Compound; Space group; System; Theory; Remark; Result; experimental value
TaNbO5; P21/m; (010) surface, 5.7 Å film; r2SCAN; -; theoretical smallest direct gap 2.888 eV; -
HgTe; I-4m2; (100) slab, slab thickness = 11.8 Å; PBE; -; work function 4.4 eV; HgTe (F-43m): work function 5.9 eV
MgCd2Te3; P3m1; -; PBE; -; "lattice constant a 4.658 Å; lattice constant c 11.38 Å; density 4.907 g/cm³; mean distance to the nearest neighbour 2.842 Å; shortest distance between two atoms 2.820 Å"; -
B2 MgSc; -; (110) slab, slab thickness = 10.1 Å; RPBE; doubtful: it includes the strain energy of another functional's geometry; surface energy 1.0 J/m2; -
BiSbSe2Te; R3m; atomically thin sheet, 1L; PBEsol+D3(BJ); -; electron affinity 4.8 eV; -
zinc-blende CdTe; F-43m; (110) surface, 4.7 Å film; HSE06; -; theoretical band gap 2.7 eV; bulk CdTe (F-43m): band gap 1.44 eV (298 K)
Cu2NI; C2; (100) slab, slab thickness = 4.7 Å; PBEsol; -; ionization energy 5.4 eV; -
Mg2SnZrO6; I4/m; -; rigid-ion Morse (force field); -; highest zone-centre vibration of the computed cell 987.4 cm⁻¹; -
Na3AgIn2; Fd-3m; -; rev-vdW-DF2; -; density of states within about 0.4 eV of the Fermi level 0.343 states/eV per atom; -
ordered Sn0.5Ge0.5; Pmma; In on the Sn site (InSn), In doping level: 6.25%; PBEsol; -; density of states within about 0.4 eV of the Fermi level 0.153 states/eV per atom; -
ordered Zr0.5Ti0.5O2; P2_1; (100) slab, slab thickness = 14.5 Å; LDA; -; theoretical smallest direct gap 2.455 eV; bulk Zr0.5Ti0.5O2 (alloy, Pbcn): band gap 3.65 eV (diffuse reflectance at room temperature)
MoReS4; -; sheet; PBEsol; -; density of states within about 0.4 eV of the Fermi level 0.410 states/eV per atom; -